First-principles data

DFT (LDA) predicts that wurtzite cadmium(II) telluride [P63mc, no. 186] has a Hill-averaged shear modulus G_H of 13.50 GPa, an isotropic Young's modulus in the Voigt–Reuss–Hill (VRH) scheme of 36.95 GPa, an elastic stiffness constant C11 of 66.11 GPa, an elastic stiffness constant C12 of 40.54 GPa and an elastic stiffness constant C13 of 33.15 GPa. When CdTe (F-43m) is measured, the shear modulus is 14.2 GPa. When CdTe (cubic, F-43m) is measured, the Young's modulus is 36.52 GPa.

PET-OMat-S (machine-learned potential) gives monoclinic Hf3NbO8 [P2/m, no. 10] a Hill-averaged shear modulus G_H of 89.40 GPa, an isotropic Young's modulus in the Voigt–Reuss–Hill (VRH) scheme of 234.4 GPa, a ν_H of 0.311, a longitudinal sound speed in the polycrystalline material of 6.273 km/s, a S-wave velocity of the polycrystalline material of 3.284 km/s and a Debye temperature Θ_D from the average sound velocity of 469.7 K.

PET-MAD-S 1.6 (machine-learned potential) predicts that cubic CaTiO3 [Pm-3m] has a Hill-averaged shear modulus G_H of 113.5 GPa, an isotropic Young's modulus in the Voigt–Reuss–Hill (VRH) scheme of 283.4 GPa, an elastic stiffness constant C11 of 361.6 GPa, an elastic stiffness constant C12 of 101.3 GPa, an elastic stiffness constant C44 of 103.5 GPa and a ν_H of 0.249. In experiments on CaTiO3 (perovskite, Pnma), the shear modulus is 104 GPa and the Poisson's ratio is 0.25.

GFN1-xTB (tight binding) predicts that orthorhombic ordered AlP0.25As0.75 [Pmm2, no. 25] has a Hill-averaged shear modulus G_H of 30.50 GPa, an isotropic Young's modulus in the Voigt–Reuss–Hill (VRH) scheme of 79.69 GPa, a ν_H of 0.306, an empirical-model Hv of 4.606 GPa, a longitudinal sound speed in the polycrystalline material of 5.582 km/s and a S-wave velocity of the polycrystalline material of 2.951 km/s.

MACE-MPA-0 (machine-learned potential) gives monoclinic ordered Hf0.5Ti0.5Se2 [P21/m, no. 11] a Hill-averaged shear modulus G_H of 25.32 GPa, an isotropic Young's modulus in the Voigt–Reuss–Hill (VRH) scheme of 66.15 GPa, a ν_H of 0.306, a longitudinal sound speed in the polycrystalline material of 3.667 km/s, a S-wave velocity of the polycrystalline material of 1.938 km/s and a Debye temperature Θ_D from the average sound velocity of 229.3 K.

DFT-PBEsol gives tetragonal Pd2NCl [P-4m2, no. 115] (at the lattice parameters of Pt2NCl) a Hill-averaged shear modulus G_H of 26.21 GPa, an isotropic Young's modulus in the Voigt–Reuss–Hill (VRH) scheme of 73.18 GPa, an elastic stiffness constant C11 of 180.7 GPa, an elastic stiffness constant C12 of 51.63 GPa, an elastic stiffness constant C13 of 94.59 GPa and an elastic stiffness constant C33 of 250.7 GPa.

MACE-MPA-0 (machine-learned potential) predicts that cubic aluminum monophosphide [Pa-3, no. 205] (at the lattice parameters of AlAs) has a Hill-averaged shear modulus G_H of 38.04 GPa, an isotropic Young's modulus in the Voigt–Reuss–Hill (VRH) scheme of 91.17 GPa, an elastic stiffness constant C11 of 103.2 GPa, an elastic stiffness constant C12 of 23.96 GPa, an elastic stiffness constant C44 of 37.01 GPa and a ν_H of 0.198.

SevenNet-l3i5 (machine-learned potential) predicts that In4Al2P3As3 [P3m1] has a Hill-averaged shear modulus G_H of 29.93 GPa, an isotropic Young's modulus in the Voigt–Reuss–Hill (VRH) scheme of 76.84 GPa, an elastic stiffness constant C11 of 102.3 GPa, an elastic stiffness constant C12 of 39.06 GPa, an elastic stiffness constant C13 of 35.19 GPa and an elastic stiffness constant C33 of 109.6 GPa.

PET-OMat-S (machine-learned potential) gives trigonal AgNiSn2 [P-3m1, no. 164] a Hill-averaged shear modulus G_H of 27.13 GPa, an isotropic Young's modulus in the Voigt–Reuss–Hill (VRH) scheme of 72.23 GPa, an elastic stiffness constant C11 of 102.8 GPa, an elastic stiffness constant C12 of 51.14 GPa, an elastic stiffness constant C13 of 55.92 GPa and an elastic stiffness constant C33 of 111.6 GPa.

DFT-PBE predicts that orthorhombic Sc2InN3 [Immm, no. 71] has a Hill-averaged shear modulus G_H of 117.6 GPa, an isotropic Young's modulus in the Voigt–Reuss–Hill (VRH) scheme of 290.9 GPa, a ν_H of 0.237, a longitudinal sound speed in the polycrystalline material of 7.758 km/s and a S-wave velocity of the polycrystalline material of 4.556 km/s.

CHGNet 0.3.0 (machine-learned potential) gives Ba2TiO4 [I4/mmm] a Hill-averaged shear modulus G_H of 43.38 GPa, an isotropic Young's modulus in the Voigt–Reuss–Hill (VRH) scheme of 111.8 GPa, an elastic stiffness constant C11 of 162.4 GPa, an elastic stiffness constant C12 of 55.88 GPa, an elastic stiffness constant C13 of 59.54 GPa and an elastic stiffness constant C33 of 123.0 GPa.

DFT-PBE gives wurtzite zinc monosulfide a Hill-averaged shear modulus G_H of 32.39 GPa, an isotropic Young's modulus in the Voigt–Reuss–Hill (VRH) scheme of 84.00 GPa, an elastic stiffness constant C11 of 114.7 GPa, an elastic stiffness constant C12 of 51.10 GPa and an elastic stiffness constant C13 of 38.63 GPa. Experimentally, it has a shear modulus of 33.3 GPa (single crystal), a Young's modulus of 87.3 GPa (single crystal), a C11 of 124 GPa (single crystal, ultrasonic), a C12 of 66.3 GPa and a C13 of 46 GPa (single crystal, ultrasonic).

PET-OMat-S (machine-learned potential) gives hexagonal MoSi2C3 [P63mc, no. 186] a Hill-averaged shear modulus G_H of 95.70 GPa, an isotropic Young's modulus in the Voigt–Reuss–Hill (VRH) scheme of 248.2 GPa, an elastic stiffness constant C11 of 351.3 GPa, an elastic stiffness constant C12 of 144.7 GPa, an elastic stiffness constant C13 of 102.2 GPa and an elastic stiffness constant C33 of 431.5 GPa.

SevenNet-0 (machine-learned potential) gives hexagonal Bi2InGaO6 [P-6m2, no. 187] a Hill-averaged shear modulus G_H of 38.07 GPa, an isotropic Young's modulus in the Voigt–Reuss–Hill (VRH) scheme of 104.6 GPa, an elastic stiffness constant C11 of 171.2 GPa, an elastic stiffness constant C12 of 121.5 GPa, an elastic stiffness constant C13 of 118.7 GPa and an elastic stiffness constant C33 of 189.6 GPa.

MACE-MPA-0 (machine-learned potential) gives orthorhombic NaLiTa2S6 [Cmmm, no. 65] a Hill-averaged shear modulus G_H of 34.73 GPa, an isotropic Young's modulus in the Voigt–Reuss–Hill (VRH) scheme of 89.63 GPa, a ν_H of 0.290, a longitudinal sound speed in the polycrystalline material of 5.026 km/s, a S-wave velocity of the polycrystalline material of 2.732 km/s and a Debye temperature Θ_D from the average sound velocity of 329.7 K.

PET-OMat-S (machine-learned potential) predicts that cubic Laves phase HfZn2 has a Hill-averaged shear modulus G_H of 65.03 GPa, an isotropic Young's modulus in the Voigt–Reuss–Hill (VRH) scheme of 163.1 GPa, an elastic stiffness constant C11 of 190.2 GPa, an elastic stiffness constant C12 of 70.31 GPa and an elastic stiffness constant C44 of 68.65 GPa.

GFN1-xTB (tight binding) gives triclinic In5NP3As [P1, no. 1] (P1-type ordering) a Hill-averaged shear modulus G_H of 22.89 GPa, an isotropic Young's modulus in the Voigt–Reuss–Hill (VRH) scheme of 61.21 GPa, a maximum zone-centre phonon frequency ω_max of the modelled cell of 411.7 cm^-1 and an E − E(Cm ordering) of -5.292 meV/atom.

PET-OMat-S (machine-learned potential) predicts that TaSi5C6 [P31m] has a Hill-averaged shear modulus G_H of 132.1 GPa, an isotropic Young's modulus in the Voigt–Reuss–Hill (VRH) scheme of 324.2 GPa, an elastic stiffness constant C11 of 390.7 GPa, an elastic stiffness constant C12 of 108.9 GPa, an elastic stiffness constant C13 of 97.68 GPa and an elastic stiffness constant C33 of 393.3 GPa.

MACE-MPA-0 (machine-learned potential) gives rhombohedral cadmium tin diarsenide [R-3m, no. 166] a Hill-averaged shear modulus G_H of 24.27 GPa, an isotropic Young's modulus in the Voigt–Reuss–Hill (VRH) scheme of 64.29 GPa, a relative total energy (I-42d phase taken as zero) of 136.2 meV/atom, a ν_H of 0.324, a longitudinal sound speed in the polycrystalline material of 3.702 km/s and a S-wave velocity of the polycrystalline material of 1.888 km/s. In the lab, CdSnAs2 (I-42d) shows a Young's modulus of 75.3 GPa and a transverse speed of sound of 2.06 km/s.

DFT-PBE gives rhombohedral Ga4P2AsSb [R3m, no. 160] a Hill-averaged shear modulus G_H of 37.03 GPa, an isotropic Young's modulus in the Voigt–Reuss–Hill (VRH) scheme of 92.36 GPa, an elastic stiffness constant C11 of 113.0 GPa, an elastic stiffness constant C12 of 39.98 GPa, an elastic stiffness constant C13 of 28.23 GPa and an elastic stiffness constant C33 of 129.0 GPa.

PET-OMat-S+D3(BJ) (machine-learned potential) gives rhombohedral BiVC2 [R3m, no. 160] (remark: doubtful: the cell is unstable against strain in DFT) a Hill-averaged shear modulus G_H of 49.80 GPa, an isotropic Young's modulus in the Voigt–Reuss–Hill (VRH) scheme of 129.3 GPa, an elastic stiffness constant C11 of 215.3 GPa, an elastic stiffness constant C12 of 104.0 GPa, an elastic stiffness constant C13 of 47.51 GPa and an elastic stiffness constant C33 of 159.7 GPa.

DFT-PBEsol gives orthorhombic CdHgZnSe3 [Imm2, no. 44] a Hill-averaged shear modulus G_H of 17.70 GPa, an isotropic Young's modulus in the Voigt–Reuss–Hill (VRH) scheme of 48.01 GPa, a ν_H of 0.356, a longitudinal sound speed in the polycrystalline material of 3.507 km/s, a S-wave velocity of the polycrystalline material of 1.657 km/s and a Debye temperature Θ_D from the average sound velocity of 186.4 K.

MACE-MPA-0+D3(BJ) (machine-learned potential) gives tetragonal TlAlSb2 [P-4m2, no. 115] (at the lattice parameters of InAlSb2) a Hill-averaged shear modulus G_H of 16.24 GPa, an isotropic Young's modulus in the Voigt–Reuss–Hill (VRH) scheme of 44.71 GPa, an elastic stiffness constant C11 of 88.40 GPa, an elastic stiffness constant C12 of 39.97 GPa, an elastic stiffness constant C13 of 53.31 GPa and an elastic stiffness constant C33 of 72.11 GPa.

DFT-PBEsol predicts that tetragonal niobium monophosphide [I41md, no. 109] has a Hill-averaged shear modulus G_H of 110.6 GPa, an isotropic Young's modulus in the Voigt–Reuss–Hill (VRH) scheme of 280.6 GPa, an elastic stiffness constant C11 of 347.6 GPa, an elastic stiffness constant C12 of 173.7 GPa, an elastic stiffness constant C13 of 130.7 GPa and an elastic stiffness constant C33 of 278.1 GPa. As measured, it has a C11 of 350 GPa (tetragonal non-centrosymmetric, single crystal, 77 K, ultrasound pulse-echo) and a C33 of 270 GPa (tetragonal non-centrosymmetric, single crystal, 77 K, ultrasound pulse-echo).